Computed values

GW (G₀W₀@LDA) gives tetragonal rutile SnO$_2$ (+1.6% biaxial strain in the (001) plane) a calculated direct band gap of 2.508 eV. In experiments on unstrained SnO2 (P42/mnm), the band gap is 3.6 eV (300 K, optical).

PBE gives WSe$_3$ in P6/mmm a volume of 33 Å^3/atom.